Computed values

CaMgO2, (010) film, about 9 Å thick, with Zn for the outermost Mg; HSE06; calculated Eg (direct): 4.220 eV
(1 0 0)-oriented As2BaLi2 surface (space group I4/mmm, #139), 13.5 Å film; HSE06; calculated Eg (direct): 0.940 eV
(0 1 0)-oriented Br2ClRb surface (space group Cm, #8), 5.1 Å film; HSE06; calculated Eg (direct): 3.681 eV
SrMgSn (space group Pnma), (100) surface, 8.1 Å film; HSE06 (remark: doubtful: the gap is so narrow that the bands may be crossed or inverted); calculated Eg (direct): 0.195 eV
(1 0 0)-oriented ordered Ga0.8Al0.2Sb surface (space group I-4, #82), 14.5 Å film; HSE06; calculated Eg (direct): 1.130 eV [measured: Ga0.8Al0.2Sb (alloy, F-43m): band gap = 0.94 eV (300 K, cast ingot, p-type 8.6e17 to 2.8e18 cm-3, optical)]
GeO2 (space group C2/m), (001) surface, 10.6 Å film; HSE06; calculated Eg (direct): 4.678 eV [measured: bulk GeO2 (rutile, P42/mnm): band gap = 4.68 eV (10 K, optical absorption)]
(11-20)-oriented CsLa2O4Rb surface (space group P-6m2, #187), 7.4 Å film; HSE06; calculated Eg (direct): 2.695 eV
(1 1 0)-oriented AlAs3In2 surface (space group Cmc21, #36), 8.2 Å film; HSE06; calculated Eg (direct): 2.050 eV
(0 1 0)-oriented BrHNa2O surface (space group P21/m, #11), 5.6 Å film; HISS+SOC; calculated Eg (direct): 5.128 eV
(0 1 0)-oriented AsGaInP surface (space group Pmm2, #25), 18.3 Å film; HISS; calculated Eg (direct): 1.679 eV
(10-11)-oriented ilmenite O3SnZn surface, 4.4 Å film; r2SCAN; calculated Eg (direct): 2.086 eV [measured: bulk O3SnZn (R-3): optical gap = 3.7 eV (at an unstated temperature, by optical absorption)]
HfIn2O5, (001)-cut slab, about 11 Å thick (on the ordered crystal's own axes); N12-SX; calculated Eg (direct): 3.715 eV